DFT results

## Co₂Pd₄NiPt in Pm
PBEsol results
crystallographic density Dx: 12.49 g/cm^3
average distance from each atom to its closest neighbor: 2.549 Å
avg. distance from Ni to its 12 NNs: 2.625 Å
avg. distance from Pt to its 12 NNs: 2.652 Å

## Mg2Th in Fd-3m, K substituting for Th, 1 in 8
TM results
density of states N(E) averaged over approximately EF ± 0.4 eV: 0.964 states/eV per atom

## Ag₃PTe₄(100) surface in Pmn2₁, 8.6 Å film
HSE03 results
CBM depth below vacuum: 3.33 eV

## AuAg₂SiSe₄ in I4̄2m
r²SCAN+SOC results
density of states N(E) averaged over approximately EF ± 0.2 eV: 0.649 states/eV per atom

## BeAl₂SiN₄ in I4̄2m, Al-site Zn, 1 in 16
PBEsol results
substitution energy: 4.45 eV

## Sr4Zn3F14 in P-62m
r²SCAN results
lattice parameter a: 6.763 Å
unit cell dimension c: 7.115 Å

## LaLu₂AlO₆ in Pmn2₁
HSE06 results
formation enthalpy: -3.28 eV atom⁻¹

## Ca₃PbH₂(110) surface in Cmcm, 20.8 Å film
LDA results
IP: 3.07 eV

## PdCu2 in I4/mmm, (001) surface, 13.4 Å film
PBEsol results
density of states N(E) averaged over approximately EF ± 0.2 eV: 0.336 states/eV per atom

## Mg₄Pt₂InAl(112̄0) surface in P6̄m2, 4.5 Å film
r²SCAN results
calculated band-gap energy: 0.00 eV

## Ge₃Si₃C₄ in Imm2, Ge-site P (site 1 of 3), 1 in 15
LDA results
remark: doubtful: it includes the strain energy of another functional's geometry
substitution energy: 0.72 eV

## GaAl2N3 in Cc, (010) surface, 4.7 Å film
HSE06 results
calculated Eg (direct): 2.773 eV
measured: GaAl2N3 (alloy, P63mc): band gap = 4.87 eV (film, optical transmittance and reflectance)

## Co₃NiGe₈ in C2
PBEsol results
volume per atom: 14.1 Å³ per atom

## Ti₅Pd₂NiSi₈ in Pm
r²SCAN results
lattice parameter a: 6.344 Å
b-axis lattice constant: 3.694 Å
unit cell dimension c: 9.820 Å
conventional-cell β: 93.38 °

## Hg₆Cd₂SeS₃Te₄ in Pm
PET-OMat-S (machine-learned potential) results
maximum phonon frequency at Γ (simulation cell): 235.2 cm-1
energy relative to the composition-weighted average of Hg₃CdSe₂Te₂ and Hg₃CdS₂Te₂ in their R3m forms: -2.686 meV per atom

## Mg₂CuNiGe₂ in Ibam
MACE-MPA-0 (machine-learned potential) results
lowest zone-centre optic mode frequency (negative when imaginary): 70.85 cm-1